HfSiC2 (space group Cm), +1.2% shear strain between [001] and [010] by PBE (remark: doubtful) => electron band mass 0.75 m₀
monoclinic GaInCu2O4 (space group P2/m) by LDA => volume per atom 11.9 A^3/atom
cubic Ni (space group Fm-3m) by revPBE => volume per atom 11.1 A^3/atom [experiment: volume = 10.94 Å³/atom (293 K, diffraction)]
orthorhombic Ti5Hf3Si8 (space group Pmm2), P = 5 GPa by r2SCAN+rVV10 => density of states N(E) averaged over approximately EF ± 0.4 eV 0.454 states/eV per atom
tetragonal Al2CuCo2Ir (space group P-4m2) by revPBE (remark: not the ground state) => spin polarization near the Fermi level -61.99 %, maximum spin magnetic moment on a single atom 1.670 μB
trigonal Zn4SSeTe2 (space group P3m1) by MS2 => calculated direct gap Eg,dir 0.596 eV
α-quartz GeO2, +3% biaxial strain parallel to (0001), zero out-of-plane strain by PBEsol (remark: doubtful) => hole effective mass mh* harmonically averaged over directions 3.759 m₀
HfTiN2 (space group Pmmn), -1% biaxial strain in the (001) plane by PET-MAD-S 1.6 (machine-learned potential) => lowest optical-branch frequency at the BZ center (negative for an imaginary mode) 112.3 cm^-1
monoclinic SiGe (space group Cc) by HSE06@PBE => calculated direct gap Eg,dir 1.163 eV
calcite-type SrCO3 (space group R-3c), -3% strain applied along the [1-100] axis by r2SCAN => total energy per atom referenced to zero strain 2.341 meV atom⁻¹, uniaxial stress (tension positive) -1.579 GPa
rhombohedral ScIn3O6 (space group R3) by PBEsol => electron band mass 0.26 m₀
tetragonal FeLaSi (space group P4/nmm) by revPBE => density of states N(E) averaged over approximately EF ± 0.2 eV 0.949 states/eV per atom
SnSi3O8 (space group P-4m2), at 6 GPa by SCAN => calculated direct gap Eg,dir 4.309 eV
orthorhombic PtGe2 (space group Pnnm), -1% (001) biaxial strain by PET-MAD-S 1.6 (machine-learned potential) => total energy per atom referenced to zero strain 1.555 meV atom⁻¹, avg. in-plane stress (+ = tension) -1.227 GPa
orthorhombic AlCuNb2 (space group Pmmm), +1% (001) biaxial strain by WC => volume per atom 15.7 A^3/atom
orthorhombic VZn2O4 (space group Imma) by r2SCAN => magnetization M 0.00 Bohr magnetons per atom
hexagonal WSi2 (space group P6222), +0.75% biaxial strain in the (10-10) plane by PET-OMAD-S (machine-learned potential) => total energy per atom referenced to zero strain 2.215 meV atom⁻¹, avg. in-plane stress (+ = tension) 3.453 GPa
CrOCl, sheet by PBEsol => maximum spin magnetic moment on a single atom 2.832 μB
Sc2In3AlN6 (space group Pm), -2% uniaxial strain along [100] by PBEsol => calculated direct gap Eg,dir 1.733 eV
LaFe2NiIn6 (space group Pmmn) by PBE => magnetization M 0.43 Bohr magnetons per atom
rhombohedral GeSc2Se2Te2 (space group R3m), +1% (0001) biaxial strain by rVV10 => lattice constant a 4.031 Å, unit-cell parameter c 41.12 Å, mass density 4.957 g/cm3, mean nearest-neighbour (NN) spacing 2.785 Å, distance from germanium to the closest atom in its first coordination shell 2.788 Å, distance from Ge to its farthest first-shell neighbor 2.788 Å
B2PN (space group P-4m2), -1.6% biaxial strain in the (001) plane by PBE+D3 (remark: without LO-TO splitting) => top zone-centre optical mode 932 cm^-1
monoclinic SiMo4Ge7 (space group Pm), -0.5% (001) biaxial strain by r2SCAN => volume per atom 15.4 A^3/atom
moissanite-6H (SiC), +0.5% strain applied along the [11-20] axis by GFN1-xTB (tight binding) => volume per atom 11.3 A^3/atom [experiment: unstrained SiC (6-layer polytype, P63mc): volume = 10.36 Å³/atom (diffraction)]
trigonal PtSn2Te6 (space group P-3m1) by PBE+D3(BJ) => mass density 7.929 g/cm3, mean nearest-neighbour (NN) spacing 2.899 Å, lattice constant a 4.132 Å, unit-cell parameter c 16.97 Å, average distance from the Te site to its 3 nearest neighbors 2.902 Å
CsCuCl3 (space group C2221), +0.5% biaxial strain in the (001) plane by PBEsol => hole effective mass mh* harmonically averaged over directions 2.273 m₀, total energy per atom referenced to zero strain 0.049 meV atom⁻¹, avg. in-plane stress (+ = tension) 0.165 GPa
tetragonal Ga3Ta (space group I4/mmm), +1% (001) biaxial strain by PET-OMAD-S (machine-learned potential) => volume per atom 15.6 A^3/atom [experiment: unstrained Ga3Ta (I4/mmm): volume = 16.05 Å³/atom (diffraction)]
hexagonal AlNbTiC (space group P-6m2) by PBEsol (remark: without LO-TO splitting) => top zone-centre optical mode 659 cm^-1
monoclinic InLi2LaO4 (space group C2/m), P = 10 GPa by PBEsol => volume per atom 11.3 A^3/atom
monoclinic Si2GeO6 (space group C2) by PBE => calculated direct gap Eg,dir 4.856 eV
PdNi2Sn (space group Fm-3m) by SevenNet-l3i5 (machine-learned potential) => volume per atom 14.2 A^3/atom
tetragonal PtRu7 (space group P4/mmm) by WC => calculated electronic band gap 0.00 eV